Simulation summary

GGA-PBEsol gives Hf₂SrPbO₆ [Fm3̄m, No. 225] a ΔHf of -2.95 eV per atom.
GGA-PBEsol gives an atomically thin sheet of VHfSe₂Te₂ a D(E) averaged from about 0.2 eV below to about 0.2 eV above EF of 0.500 states/eV per atom, a spin polarisation near the Fermi level of 62.44 % and a max. atomic spin moment ms of 1.374 Bohr magnetons.
PBE+U predicts that Mn3Rh2O8 [Cmce] has a ΔHf of -1.56 eV per atom.
GGA-PBE predicts that LiMnSeTe [Cm] has a D(E) averaged from about 0.4 eV below to about 0.4 eV above EF of 0.235 states/eV per atom and a max. atomic spin moment ms of 4.303 Bohr magnetons.
LDA predicts that Al4P2AsSb [Pmm2] (at 8 GPa) has a calculated band-gap energy of 0.24 eV.
MS2 gives CoPtFe₆ [P4/mmm, No. 123] (under biaxial strain of -1.5% in the (110) plane) a magnetic moment of 2.33 μB per atom.
GGA-PBE predicts that Cu₆TeSe₅ [P3m1, No. 156] (+2% biaxial strain parallel to (0001), zero out-of-plane strain) (remark: doubtful: the k-mesh, or the interpolation on it, may be too coarse) has a D(E) averaged from about 0.4 eV below to about 0.4 eV above EF of 0.383 states/eV per atom.
LDA predicts that PbSrCl₄ [R3̄m, No. 166] has a calculated smallest valence-to-conduction band gap at the same k-point of 3.980 eV.
r²SCAN gives Nb₂MnLi₂O₇ [I4/mmm, No. 139] a magnetic moment of 0.00 μB per atom.
GGA-PBE predicts that Al₂GaYN₄ [P3m1, No. 156] (uniaxial strain ε = -3% along [0001]) has an energy relative to the unstrained structure of 9.069 meV per atom and a tension-positive uniaxial stress of -7.196 GPa.
PET-OMat-S (machine-learned potential) gives LaBa₂SbO₆ [R3̄, No. 148] (+2% biaxial strain parallel to (0001), zero out-of-plane strain) an energy relative to the unstrained structure of 10.67 meV per atom and a mean in-plane stress (negative in compression) of 4.905 GPa.
PW91 predicts that α-Ti₃Au has a D(E) averaged from about 0.2 eV below to about 0.2 eV above EF of 1.673 states/eV per atom, a Voigt–Reuss–Hill shear modulus of 25.42 GPa, an isotropic Young's modulus in the Voigt–Reuss–Hill (VRH) scheme of 71.69 GPa, an elastic constant C11 of 161.3 GPa, an elastic constant C12 of 118.7 GPa and an elastic constant C44 of 28.57 GPa.
r²SCAN predicts that Ti3Al3C5 [P63/mmc] (+2% biaxial strain in the (0001) plane) has a cell parameter a of 3.277 Å, a c-axis lattice parameter of 25.95 Å, a crystallographic density Dx of 3.917 g/cc, an average distance from each atom to its closest neighbor of 2.079 Å, a shortest center-to-vertex distance in the Al coordination polyhedron of 1.892 Å and a distance from aluminum to the furthest atom in its first coordination sphere of 2.019 Å.
r²SCAN gives NiCo₂Rh [P4/mmm, No. 123] (remark: doubtful: it includes the strain energy of another functional's geometry) a ΔHf of 0.03 eV per atom.
WC predicts that ordered CdS₀.₅Se₀.₅ [R3m, No. 160] (under biaxial strain of +1% in the (0001) plane) has a CBM effective mass of 0.07 m₀.
GGA-PBE predicts that Ge2Au2Te5 [P-3m1] (P-3m1 order with 0% unlike pairs) has a D(E) averaged from about 0.4 eV below to about 0.4 eV above EF of 0.462 states/eV per atom.
PW91 gives Cu3AsSe4 [I-42m] (+3% uniaxial strain along [100]) a D(E) averaged from about 0.2 eV below to about 0.2 eV above EF of 0.349 states/eV per atom.
CHGNet 0.3.0 (machine-learned potential) gives WTi₂Ta₃N₆ [P3, No. 143] (under biaxial strain of +1.2% in the (0001) plane) an atomic volume of 11.2 A^3/atom.
SevenNet-0 (machine-learned potential) predicts that ordered Mg₀.₅Zn₀.₅O [R3̄m, No. 166] (under biaxial strain of -3% in the (0001) plane) has an energy relative to the unstrained structure of 18.00 meV per atom and a mean in-plane stress (negative in compression) of -10.17 GPa.
GGA-PBE predicts that ZrSiC₂ [P3m1, No. 156] (uniaxial strain ε = +3% along [11̄00]) has a cell parameter a of 3.412 Å, a c-axis lattice parameter of 11.05 Å, a crystallographic density Dx of 4.352 g/cc, an average distance from each atom to its closest neighbor of 1.991 Å, a shortest center-to-vertex distance in the Si coordination polyhedron of 1.856 Å and a distance from silicon to the furthest atom in its first coordination sphere of 2.070 Å.
MACE-MPA-0+D3(BJ) (machine-learned potential) predicts that ordered ZnSn₀.₅Si₀.₅O₃ [R3, No. 146] (remark: without LO-TO splitting) has a highest-frequency Γ mode without LO–TO splitting of 677 1/cm.
GGA-PBE predicts that CuAsO2 [P21/m] (at 4 GPa) has a crystallographic density Dx of 5.685 g/cc, an average distance from each atom to its closest neighbor of 1.847 Å and a smallest separation between any copper atom and another atom of 1.870 Å.
GGA-PBEsol predicts that Ge2SiN4 [Fd-3m] has a calculated band-gap energy of 1.65 eV.
GGA-PBE gives ordered ZnS₀.₅Se₀.₅ [P3m1, No. 156] (1 GPa) a volume strain εV of -1.542 %.
r²SCAN predicts that ScTlSe2 [R-3m] (-3.6% uniaxial strain along [0001]) has an energy relative to the unstrained structure of 7.794 meV per atom and a tension-positive uniaxial stress of -2.567 GPa.
When VO2 (monoclinic M1, P21/c) is measured, the bulk modulus is 194 GPa (single crystal, 300 K, single-crystal XRD equation of state). r²SCAN+D3(BJ)-ATM predicts that vanadium dioxide(R) has a bulk modulus of 243 GPa.
r²SCAN+rVV10 gives GeSnN2 [R-3m] a Voigt–Reuss–Hill shear modulus of 79.13 GPa, an isotropic Young's modulus in the Voigt–Reuss–Hill (VRH) scheme of 204.8 GPa, an elastic constant C11 of 307.4 GPa, an elastic constant C12 of 112.9 GPa, an elastic constant C13 of 103.7 GPa and an elastic constant C33 of 244.0 GPa.
Measurements on unstrained InN (zincblende, F-43m) find a band gap of 0.61 eV (direct). HSEsol predicts that indium nitride (InN) [F4̄3m, No. 216] (-3% biaxial strain parallel to (001), zero out-of-plane strain) has a calculated smallest valence-to-conduction band gap at the same k-point of 0.661 eV.
r²SCAN gives cubic perovskite LaAlO₃ (uniaxial strain ε = +2% along [110]) (remark: doubtful) a hole effective mass mh* harmonically averaged over directions of 0.948 m₀.
PET-OMat-S (machine-learned potential) predicts that Sn₂InAgLi₄ [R3̄m, No. 166] (uniaxial strain ε = +0.75% along [112̄0]) has an energy relative to the unstrained structure of 0.079 meV per atom and a tension-positive uniaxial stress of 0.210 GPa.
GGA-PBE predicts that WTiO₅ [I4mm, No. 107] (remark: doubtful) has a hole effective mass mh* harmonically averaged over directions of 1.476 m₀.
GGA-PBEsol gives ordered AlP₀.₂₅As₀.₅Sb₀.₂₅ [Pmm2, No. 25] an atomic volume of 23.7 A^3/atom.